Simulation summary

HSE06 run on Na2AgPoF (P4/mmm) finished: density of states within about 0.4 eV of the Fermi level = 0.043 states/eV per atom
PBEsol run on In3P2As (P-3m1, No. 164) finished: bulk modulus = 80 GPa
HSE03 run on Pd5Ge (C2/m, No. 12) finished: calculated band gap = 0.00 eV
HISS run on ordered Sr0.2Ca0.8O (C2/m, No. 12), (001)-plane biaxial strain: +1.6% finished: calculated band gap = 5.92 eV
PBEsol run on Al3BP4 (P-4m2, No. 115) finished: volume = 18.1 Å³ per atom
HSE06 run on Hf2Al (I4/mcm) (remark: without LO-TO splitting) finished: top optical phonon = 419 cm⁻¹
LMBJ run on Ga4CdZnO8 (F-43m, No. 216) (remark: doubtful) finished: hole mass (harmonic mean over directions) = 1.450 m_e
r²SCAN+D4 run on InK4I3Br2 (C2/m, No. 12), uniaxial [010] strain of +3% finished: mean electronic relative permittivity = 3.164, long-wavelength refractive index (mean over directions) = 1.779
PBEsol run on Hg2CuBS4 (I-4, No. 82), uniaxial [100] strain of +1.5% finished: lowest optical phonon at the zone centre (negative if imaginary) = 33.86 cm⁻¹
SCAN run on Ga3In2P2As3 (Imm2, No. 44) finished: calculated band gap = 0.53 eV
PET-OMat-S (machine-learned potential) run on ordered Al0.5In0.5Sc (P4/mmm, No. 123) finished: energy of formation = -0.42 eV per atom
PBEsol run on fergusonite lanthanum orthoniobate, (010)-plane biaxial strain: +2% finished: calculated band gap = 3.58 eV [measured: unstrained LaNbO4 (monoclinic fergusonite, C2/c): band gap 4.35 eV (powder, UV-vis diffuse reflectance)]
r2SCAN run on Pd2SrP2 (P4/mmm, No. 123) finished: resistivity times mean free path, ρλ (along c) = 15.01 10⁻¹⁶ Ω m²
PBEsol run on Mo2V5 (I4/mmm, No. 139), lattice fixed to that of Ta5Mo2 (remark: without LO-TO splitting) finished: top optical phonon = 200 cm⁻¹
PBEsol run on GaIn2BP3Sb (Amm2, No. 38) finished: bulk modulus = 75 GPa
PBEsol run on HgPbNa2Cl6 (R3, No. 146) finished: energy of formation = -1.28 eV per atom